formula  symmetry  system  method  computed band gap [eV]  lab value
rhombohedral Sn<sub>4</sub>As<sub>3</sub>  R-3m  (10-11) surface, 7.2 Å slab  DFT (PBE)  0.00  bulk Sn4As3 (laitakarite type, R-3m): band gap 0 eV (a metal, no gap)
triclinic Cs<sub>2</sub>Na<sub>2</sub>SiO<sub>4</sub>  P-1  -  TPSS  3.21  -
hexagonal WS<sub>2</sub>  P6<sub>3</sub>/mmc  two-dimensional crystal, layer count 1  HSE06@PBE  2.45  WS2 (monolayer, P63/mmc): band gap 2.41 eV (monolayer, 20 K, reflectance contrast spectroscopy)
monoclinic IrBr<sub>3</sub>  C2/m  two-dimensional crystal, 2 monolayers  r2SCAN+D3(BJ)  1.97  -